DFT results

Within PBE0@PBE, rhombohedral InSe (uniaxially strained by +3% along [0001]) is found to have a theoretical band gap Eg of 1.46 eV. In experiments on unstrained InSe (layered bulk crystal, polytype not specified, R3m), the band gap is 1.35 eV (optical transmission). Within DFT-PBEsol, zinc-blende AlAs is found to have an ε(0) of 11.6. Experiment gives it a static permittivity of 10.1 (zincblende, 298 K). Within revPBE, Mg4ZnO5 (I4/m) (remark: doubtful) is found to have an orientationally averaged effective hole mass (harmonic average) of 2.801 m_0. Within DFT (LDA), Pd2CoNiO4 (P2/m) (-4.5% [001] uniaxial strain, lateral dimensions fixed) is found to have a net spin moment of 0.09 Bohr magnetons per atom. Within GW (G0W0 from PBE), diamond (C) (6 GPa) is found to have a theoretical band gap Eg of 5.43 eV. In the lab, C (diamond, Fd-3m) at ambient pressure shows a band gap of 5.48 eV (CVD). Within DFT (LDA), Al3GaO6 (Cm) (-1.5% isotropic strain within the (010) plane) is found to have an effective mass of electrons of 0.36 m_0. Within DFT-PBE, Be3ZnSSe3 (R3m) is found to have a compression modulus of 74 GPa. PdNi6In5 (Imm2) was studied in DFT-PBEsol, where its maximum first-shell Ni–neighbour separation r_max equals 2.689 Å. SnGeSi14 (P-42m) was studied in DFT (LDA), where its E_f equals 0.04 eV atom⁻¹. ScGaAlN3 (P3m1) was studied in PET-MAD-S 1.6 (machine-learned potential), where its compression modulus equals 236 GPa. Within hybrid DFT (HSE06), LuNbO4 (P21) is found to have a theoretical band gap Eg of 4.22 eV. Within DFT-PBEsol, Sr2TiSnO6 (P4/mmm) is found to have an a of 5.622 Å, a unit-cell parameter c of 3.994 Å, a density of 5.759 g/cm3 and a mean nearest-neighbour distance of 2.130 Å. Within PBE+D4, B1 LiCl (-2% isotropic strain within the (001) plane) is found to have an E_strain of 3.060 meV/atom and a mean biaxial stress (tension positive) of -1.572 GPa. chalcopyrite CuInSe2 (I-42d) ([100]–[001] shear strain: +0.75%) was studied in PET-OMat-S (machine-learned potential), where its E_strain equals 0.129 meV/atom and its τ_shear equals 0.218 GPa. Within DFT-PBEsol, Sc2O2Se (I4/mmm) (15 GPa) is found to have a volume per atom of 12.9 Å³/atom. Within B3LYP, Sb2OSe2 (P4/nmm) (-1% uniaxial strain along [100]) (remark: doubtful: the step to a band edge, which was taken from another method's bands, may not hold here) is found to have a theoretical Eg (direct) of 0.614 eV.